We ran rVV10 on Hf1 S3 Te1 Zr1 [P3m1, No. 156] (+1.5% biaxial strain in the (0001) plane, other dimensions held) and found that its lowest optical phonon at the zone centre (negative if imaginary) is 23.19 cm⁻¹.
We ran DFT (PBEsol) on F1 H1 O1 Zn1 [Pnma, No. 62] (+3% shear strain between [100] and [010]) and found that its energy relative to the unstrained cell is 0.797 meV/atom and its shear stress is 0.906 GPa.
When B4 Co3 Ir3 Sc2 [Cmmm, No. 65] is calculated with hybrid DFT (HSE06) (remark: doubtful: it relaxed to a cell whose proportions differ from the given one's by over 8%), the energy of formation is -0.54 eV/atom.
We ran DFT (PBEsol) on Al1 Ga2 In1 P4 [R3m, No. 160] (remark: without LO-TO splitting) and found that its top optical phonon is 439 cm-1.
We ran MS1 on Br1 H2 I3 Na2 [Fmm2, No. 42] and found that its energy of formation is -0.73 eV/atom.
When Ge2 S1 Te1 [Cm, No. 8] (+0.5% biaxial strain in the (001) plane) is calculated with DFT (PBEsol), the longest distance from Te to its first shell of neighbours is 3.136 Å and the strain normal to the (001) plane is -0.397 %.
Experimentally, unstrained Ir (Fm-3m) has a band gap of 0 eV (a metal, no gap). When fcc Ir (-1.5% uniaxial strain along [111]) is calculated with hybrid DFT (HSE06), the calculated band gap is 0.00 eV.
We ran DFT (LDA) on Al2 Cu1 Ir1 W2 [F222, No. 22] and found that its calculated band gap is 0.00 eV.
We ran HSE06+D3 on orthorhombic Sb2Se3 [Pnma] (-3% biaxial strain in the (100) plane, other dimensions held) and found that its mean distance to the nearest neighbour is 2.631 Å, its shortest distance from Se to its first shell of neighbours is 2.594 Å and its longest distance from Se to its first shell of neighbours is 2.745 Å.
When I2 Sn3 Te2 [C2/m, No. 12] is calculated with DFT (r2SCAN), the mean electron mass is 0.23 m_e.
When Ge1 Se2 [P3<sub>1</sub>21, No. 152] is calculated with DFT (PBEsol) (remark: without LO-TO splitting), the top optical phonon is 277 cm-1.
When Pb1 Se2 [I4/mcm, No. 140] (-0.75% biaxial strain in the (001) plane) is calculated with DFT (LDA), the calculated band gap is 0.00 eV.
We ran DFT (PBEsol) on C1 Ga1 V2 [R3m, No. 160] and found that its phonon-limited resistivity at 300 K is 15.4 μΩ cm.
We ran SOGGA11 on chalcopyrite-type ZnSiP<sub>2</sub> (+1.5% biaxial strain in the (001) plane) and found that its volume is 19.2 Å³/atom.
We ran DFT (PBEsol) on Li3 Zn1 [Pm-3m, No. 221] and found that its volume is 16.1 Å³/atom.
When Mg3 Se5 Zn2 [C2/m, No. 12] is calculated with MACE-MPA-0 (machine-learned potential), the energy of formation is -0.91 eV/atom.
We ran hybrid DFT (HSE06) on Bi1 Te2 Tl1 [R3m, No. 160] and found that its calculated smallest direct gap is 0.930 eV.
We ran hybrid DFT (HSE06) on Ta2W2MoN5 [P3m1] (remark: without LO-TO splitting) and found that its top optical phonon is 586 cm-1.
In experiments on Sr1 Te1 (Fm-3m), the smallest direct gap is 3.6 eV (optical spectroscopy). We ran DFT (PBEsol) on Sr1 Te1 [P6<sub>3</sub>/mmc, No. 194] and found that its calculated smallest direct gap is 1.913 eV.
When Ag1 H3 K1 [I4/mmm, No. 139] is calculated with PET-MAD-S 1.6 (machine-learned potential), the energy of formation is -0.01 eV/atom.
When Ag1 Cs2 I1 [R3m, No. 160] is calculated with DFT (r2SCAN), the calculated band gap is 1.91 eV.
When Al1 Ga1 In2 S4 [Cm, No. 8] (+1% biaxial strain in the (010) plane) is calculated with DFT (PBEsol), the lowest optical phonon at the zone centre (negative if imaginary) is 22.64 cm⁻¹, the mean electronic relative permittivity is 9.124 and the long-wavelength refractive index (mean over directions) is 3.021.
We ran DFT (PBEsol) on As1 Ga1 In5 P5 [P3m1, No. 156] (+2% biaxial strain in the (11-20) plane) (remark: without LO-TO splitting) and found that its top optical phonon is 337 cm-1.
We ran DFT (PBEsol) on B3As2Sb [Imm2] (-2.4% biaxial strain in the (010) plane) and found that its energy relative to the unstrained cell is 17.78 meV/atom and its mean in-plane stress, positive in tension is -8.142 GPa.
When γ′-TiCo<sub>3</sub> (-0.75% biaxial strain in the (001) plane) is calculated with DFT (r2SCAN) (remark: doubtful), the density is 8.113 g/cm³, the mean distance to the nearest neighbour is 2.517 Å, the shortest distance from Ti to its first shell of neighbours is 2.517 Å, the longest distance from Ti to its first shell of neighbours is 2.542 Å and the strain normal to the (001) plane is 1.225 %.
When Te6 Ti1 Zr2 [P-3m1, No. 164] is calculated with r2SCAN+rVV10+SOC, the density of states within about 0.2 eV of the Fermi level is 0.347 states/eV per atom.
We ran DFT (PBEsol) on Pb5 Sr1 Te6 [C2/m, No. 12] and found that its volume is 34.0 Å³/atom.
We ran LAK on PbZn3Se2Te2 [Amm2] and found that its calculated band gap is 1.32 eV.
We ran DFT (r2SCAN) on Ag2ZnSiO4 [Pc] (-1% uniaxial strain along [001]) (remark: without LO-TO splitting) and found that its top optical phonon is 931 cm-1.
We ran Stillinger-Weber (force field) on Cd2Hg2ZnS5 [I-4m2] (-0.5% biaxial strain in the (001) plane) and found that its lowest optical phonon at the zone centre (negative if imaginary) is 41.45 cm⁻¹.
We ran DFT (PBEsol) on Ga2NAs [R3m] (remark: without LO-TO splitting) and found that its top optical phonon is 552 cm-1.
Experiment gives CuGaS0.5Se1.5 (alloy, I-42d) at ambient pressure an optical gap of 1.67 eV (absorption). When Cu2 Ga2 S1 Se3 [C2, No. 5] (at 4 GPa) is calculated with evGW0@r2SCAN, the calculated band gap is 1.40 eV.